First-principles data

compound; space group; theory; result; measured
hexagonal ZrPdIn; P-62m, #189; r2SCAN; states at the Fermi level 0.44 per eV per atom; -
MgZnSi2O6 orthopyroxene; -; r2SCAN; "mean Bader charge (Mg) 1.77 e; mean Bader charge (Zn) 1.37 e; mean Bader charge (Si) 3.33 e; mean Bader charge (O) -1.64 e"; -
tetragonal La2Rh3InGe4; P-4m2, #115; r2SCAN; states at the Fermi level per eV per atom of its element (Ge 4p) 0.36; -
orthorhombic ErPtZn; Pnma, #62; r2SCAN; resistivity times mean free path along worst axis 33.8 ×10⁻¹⁶ Ω m²; -
rhombohedral GaAl2C; R-3m, #166; r2SCAN; "elastic constant (C11) 249 GPa; elastic constant (C12) 46.3 GPa; elastic constant (C13) 10.0 GPa; elastic constant (C33) 380 GPa; elastic constant (C44) 21.5 GPa; elastic constant (C14) -18.6 GPa"; -
Nb8Pd; I4/mmm; r2SCAN; "mean Bader basin volume (Nb) 17.3 Å³; mean Bader basin volume (Pd) 20.4 Å³"; -
orthorhombic UB2C; -; r2SCAN; "electrons per atom (filled shells, C 2p) 3.1; band centre from the Fermi level (filled shells, C 2p) -5.07 eV"; -
monoclinic KIrV2O8; C2/m, #12; r2SCAN; "states at the Fermi level per eV per atom of its element (Ir 5d) 0.90; states at the Fermi level per eV per atom of its element (V 3d) 0.10; states at the Fermi level per eV per atom of its element (O 2p) 0.088"; -
tetragonal CrFe2AlC; P4/mmm, #123; r2SCAN; "reflectance (450 nm) 40 %; reflectance (550 nm) 43 %; reflectance (633 nm) 50 %; reflectance (650 nm) 51 %"; -
monoclinic Sr2YAgS4; P2/m, #10; r2SCAN; "electrons per atom (filled shells, Ag 4d) 9.9; band centre from the valence band top (filled shells, Ag 4d) -2.61 eV; electrons per atom (filled shells, Y 4d) 1.7; electrons per atom (filled shells, S 3p) 5.2; band centre from the valence band top (filled shells, S 3p) -2.45 eV"; -
tetragonal Zn2SiTe4; P-42m, #111; r²SCAN+rVV10; band centre from the valence band top (filled shells, Te 5p) -2.60 eV; -
tetragonal MnRh5S; P4/mmm, #123; r2SCAN; bulk modulus 217 GPa; -
SrIr4P3; P4/mmm; r2SCAN; mean interband ε2 from 800 to 2500 nm 16; -
Cs7Cu6F19; P21/c; r2SCAN; volume 17.7 Å³/atom; volume 17.63 Å³/atom (diffraction)
hexagonal Mg3RuPd2Ga3; P-62m, #189; r2SCAN; "states at the Fermi level per eV per atom of its element (Ru 4d) 0.39; states at the Fermi level per eV per atom of its element (Pd 4d) 0.15; states at the Fermi level per eV per atom of its element (Ga 4s) 0.059; states at the Fermi level per eV per atom of its element (Ga 4p) 0.45"; -
hexagonal NiPdSi; P-62m, #189; r2SCAN; "width of hyperbolic range 0.00 eV; mean interband ε2 from 800 to 2500 nm 29"; -
Li4PuO4; C2/m; HSE06; computed least direct gap 3.66 eV; -
NiRhO2; Pmmm; r²SCAN+U; "plasma frequency 4.12 eV; rms Fermi velocity 3.92 ×10⁵ m/s; resistivity times mean free path 14.3 ×10⁻¹⁶ Ω m²; lowest plasma frequency 1.87 eV; highest plasma frequency 6.41 eV; resistivity times mean free path along best axis 7.84 ×10⁻¹⁶ Ω m²"; -
MoMn2GeN; P4/mmm; r2SCAN; "states at the Fermi level per eV per atom of its element (Mo 4d) 1.09; states at the Fermi level per eV per atom of its element (Mn 3d) 0.51; states at the Fermi level per eV per atom of its element (Ge 4s) 0.067; states at the Fermi level per eV per atom of its element (Ge 4p) 0.29; states at the Fermi level per eV per atom of its element (N 2p) 0.086"; -
tetragonal La7BiSb2N2; I4/mmm, #139; r²SCAN+rVV10; "reflectance (450 nm) 36 %; reflectance (550 nm) 28 %; reflectance (633 nm) 22 %; reflectance (650 nm) 23 %"; -
rhombohedral NaGdTe2; R-3m, #166; r²SCAN+rVV10; volume 31.6 Å³/atom; -
monoclinic BiIn2SbTe4; P2/m, #10; r²SCAN+rVV10; "absorption of a small sphere in water (400 to 700 nm) 9.5 μm²/μm³; absorption of a small sphere in water (700 to 1350 nm) 2.0 μm²/μm³"; -
hexagonal Gd2RuAl3; P63/mmc, #194; r2SCAN; states at the Fermi level 0.53 per eV per atom; -
CdO; P63/m; r2SCAN; "mean Bader charge (Cd) 1.21 e; mean Bader charge (O) -1.21 e"; -